Computed values

compound & symmetry & method & volume [Å³/atom] & lab value \\
\hline
C$_2$Er$_5$N$_2$ & C2/m & DFT-LDA & 15.9 & - \\
BaSrF4 & P21/m & DFT (r2SCAN) & 16.3 & - \\
LiYSe2 & P4/mmm & DFT (r2SCAN) & 23.1 & - \\
Na$_4$CdS$_3$ (sodium cadmium sulfide) & Imm2 & hybrid DFT (HSE06) & 24.5 & - \\
orthorhombic CaTiO3 & Pnma & DFT (r2SCAN) & 11.1 & volume 11.17 Å³/atom (298 K, diffraction) \\
ScZrN$_2$ (scandium zirconium nitride) & I4$_1$/amd & DFT (r2SCAN) & 11.7 & - \\
Mn$_2$Si$_3$ (manganese silicide) & P$\bar{4}$c2 & DFT (r2SCAN) & 12.5 & - \\
CaNi$_5$Ge$_3$ (calcium nickel germanide) & Cmcm & DFT (r2SCAN) & 14.5 & - \\
PrSi2 & I41/amd & DFT (r2SCAN) & 21.1 & - \\
TaRh$_3$H (tantalum rhodium hydride) & Pm$\bar{3}$m & DFT (PBE) & 12.2 & - \\
Y-Zr-Sn compound YZrSn & Pnma & DFT (r2SCAN) & 26.4 & - \\
Au3In2Sn4 & I-4m2 & DFT (r2SCAN) & 24.7 & - \\
BrF$_5$Fe$_2$ & P4/nbm & r2SCAN+rVV10 & 15.7 & - \\
Cs$_4$RbI$_5$ (cesium rubidium iodide) & I4/m & DFT (r2SCAN) & 57.4 & - \\
AsBrO & C2 & r2SCAN+D4 & 27.0 & - \\
CeMgF$_6$ (cerium magnesium fluoride) & Fm$\bar{3}$m & DFT (PBEsol) & 17.8 & - \\
CdFNaO & P4/mmm & DFT (r2SCAN) & 12.7 & - \\
CsBi3F10 & Fm-3m & hybrid DFT (HSE06) & 16.0 & - \\
Co4Fe5Ge3O16 & Cm & DFT (r2SCAN) & 10.4 & - \\
K$_2$Ru$_3$BeP$_4$ (potassium ruthenium beryllium phosphide) & C222 & r2SCAN+rVV10 & 19.4 & - \\
HO$_5$V$_4$ & Cm & r2SCAN+U & 9.4 & - \\
YInTe2 & R-3m & DFT (PBE) & 34.3 & - \\
Na4CuF6 & P-1 & DFT (r2SCAN) & 13.1 & - \\
Ni$_3$O$_6$Te & R3 & r2SCAN+rVV10 & 10.2 & volume 10.34 Å³/atom (diffraction) \\
LiBeNbO$_3$ (lithium beryllium niobium oxide) & P3m1 & DFT (r2SCAN) & 8.8 & - \\
Na2CoFe2O5 & P21 & DFT (r2SCAN) & 13.0 & - \\
LiBaP (lithium barium phosphide) & P6$_3$/mmc & LAK & 26.1 & - \\
NaI & P63mc & DFT (PBE) & 45.8 & NaI (Fm-3m): volume 33.90 Å³/atom (diffraction) \\
PbScSnF$_7$ (lead scandium tin fluoride) & P4/nmm & r2SCAN+rVV10 & 15.8 & - \\
Ca2ZrSi4O12 & P21/m & DFT (r2SCAN) & 13.5 & - \\
NaLiMnS$_2$ (sodium lithium manganese sulfide) & P3m1 & DFT (r2SCAN) & 18.9 & - \\
Mg-Ni-Cu compound Mg$_6$Ni$_3$Cu & R32 & DFT (r2SCAN) & 15.6 & - \\